At the PBEsol level, FeSi-type CrSi (-3% uniaxial strain along [110]) shows an electronic density of states near the Fermi level (within about 0.2 eV) of 1.042 states/eV per atom, an elastic strain energy of 12.08 meV/atom and an applied uniaxial stress (σ > 0 for tension) of -10.82 GPa.

According to r2SCAN, Mo3InO9 (P6mm) (+3.6% uniaxial strain along [0001], other dimensions held) has an electronic density of states near the Fermi level (within about 0.4 eV) of 0.198 states/eV per atom, a spin polarization near the Fermi level of 71.45 %, a largest local magnetic moment (spin contribution) of 0.323 μ_B, an elastic strain energy of 3.564 meV/atom and an applied uniaxial stress (σ > 0 for tension) of 2.257 GPa.

According to rev-vdW-DF2, TaSn2S2Se4 (#12) (+0.75% shear strain between [010] and [100]) has a theoretical energy gap of 0.00 eV.

At the PBEsol level, HgPbSTe (#160) shows an enthalpy of formation of -0.12 eV per atom.

According to PBEsol, PbSn2Se3 (#71) (+0.75% biaxial strain in the (001) plane) has a volume per atom of 27.2 Å³ per atom.

According to HSE06, P3Cl14Br (#87) has a cell parameter a of 9.031 Å, a length of lattice vector c of 12.58 Å, a ρ_calc of 2.166 g/cc and a mean nearest-neighbor separation of 2.111 Å.

According to MACE-MPA-0 (machine-learned potential), Pb3SrTa2Se9 (#164) has a volume per atom of 31.9 Å³ per atom.

At the HSE06+D3 level, SrSb4O6Br2 (#139) (+1.5% biaxial strain in the (001) plane, other dimensions held) shows a mean nearest-neighbor separation of 2.339 Å, a minimum distance from Br to its nearest neighbors of 3.114 Å and a longest Br bond length in the first coordination shell of 4.233 Å.

At the MACE-MPA-0 (machine-learned potential) level, WMoP2Sb2 (#8) (+1.2% biaxial strain in the (001) plane) shows an elastic strain energy of 3.285 meV/atom and an average in-plane normal stress (+ tensile, − compressive) of 2.450 GPa.

At the PBEsol level, ordered Hg0.2Mg0.8Te (#160) shows an effective mass of electrons of 0.09 m_e.

At the G0W0+BSE level, C9H7N5 (P-1) (at 4.5 GPa) shows an exciton binding energy (lowest direct state) of 1.427 eV, an energy of the lowest optically active exciton of 4.668 eV and a refractive index at 589 nm including excitonic effects of 1.892.

At the MACE-MPA-0 (machine-learned potential) level, LiIrSn2O6 (#146) (remark: without LO-TO splitting) shows a highest Γ-point phonon frequency of 578 1/cm.

According to SOGGA, Ge4Sn4S2Te5Se (#10) has an enthalpy of formation of -0.23 eV per atom.

According to PBEsol, Cu2HgSiS4 (#121) (at 6 GPa) has a volume per atom of 17.7 Å³ per atom.

At the r2SCAN level, VTiSi4 (#22) shows a cell parameter a of 4.662 Å, a cell parameter along the b axis of 8.085 Å, a length of lattice vector c of 8.416 Å, a ρ_calc of 4.421 g/cc, a mean nearest-neighbor separation of 2.487 Å and a minimum distance from V to its nearest neighbors of 2.512 Å.

At the HISS level, RhSn4 (P3121) shows a theoretical energy gap of 0.00 eV.

According to rev-vdW-DF2, ordered GaTe0.5S0.5 (#187) (P3m1 order with 0% unlike pairs) has a total energy with respect to the P-3m1 configuration with 0% unlike-atom pairs of -0.275 meV/atom.

According to HSE06, Ga2Se2Te (#109) (-0.5% biaxial strain in the (100) plane) has a volume per atom of 29.2 Å³ per atom. Experimentally, unstrained Ga2Se2Te (I41md) has a volume of 28.26 Å³/atom (diffraction).

At the LDA level, Co2ZrSi2 (#139) shows a theoretical energy gap of 0.00 eV.

At the HSE06 level, AgAl2S4 (#111) (+1% biaxial strain in the (001) plane) shows an electronic density of states near the Fermi level (within about 0.2 eV) of 0.513 states/eV per atom, an elastic strain energy of 1.322 meV/atom and an average in-plane normal stress (+ tensile, − compressive) of 0.829 GPa.

According to BEEF-vdW, C3H12GaN (#160) (at 6 GPa) has a theoretical E_g (direct) of 5.917 eV.

According to HSE06, SbGaO2Se (P4mm) (-1.5% biaxial strain in the (001) plane) has a theoretical E_g (direct) of 2.707 eV, a 50th-percentile optical transition energy of 5.722 eV, an elastic strain energy of 6.140 meV/atom and an average in-plane normal stress (+ tensile, − compressive) of -3.914 GPa.

At the HSE06 level, double perovskite Cs2NaScCl6 (#225) shows a theoretical energy gap of 5.56 eV.

According to r2SCAN, NbCrSi3C5 (P3m1) has a net magnetic moment μ of 0.19 Bohr magnetons per atom.

According to r2SCAN, ordered ZnS0.5Se0.5 (#160) (at 4.5 GPa) has a volumetric change of -5.375 %.

At the PBEsol level, Ti4Al (#139) shows a volume per atom of 16.4 Å³ per atom.

According to HSE06+D3, CO2 (#136) (at 1 GPa) (remark: without LO-TO splitting) has a highest Γ-point phonon frequency of 2434 1/cm. Experimentally, CO2 (alpha-CO2 (cubic), Pa-3) has a highest zone-centre phonon of 2344 cm⁻¹ (film, 65 K, infrared transmission spectroscopy).

According to r2SCAN, CdF2 (#62) (+3% biaxial strain in the (010) plane, other dimensions held) has a theoretical energy gap of 3.43 eV. Experiment gives unstrained CdF2 (Fm-3m) a band gap of 8.0 eV (approximate).

According to r2SCAN+rVV10, PdSnS2Te (C2/m) has a ρ_calc of 5.275 g/cc, a mean nearest-neighbor separation of 2.441 Å, a cell parameter a of 15.32 Å, a cell parameter along the b axis of 3.730 Å, a length of lattice vector c of 9.897 Å and a lattice angle β of the conventional cell of 111.8 °.

At the HSE06+D3 level, AsCl5 (#12) (at 1.5 GPa) shows a volume per atom of 25.2 Å³ per atom.

According to HSE06, RuC4O4 (#72) has a theoretical E_g (direct) of 3.124 eV.

At the HISS level, GdAg2In (#123) (P4/mmm order with 33% unlike pairs) shows a net magnetic moment μ of 1.80 Bohr magnetons per atom.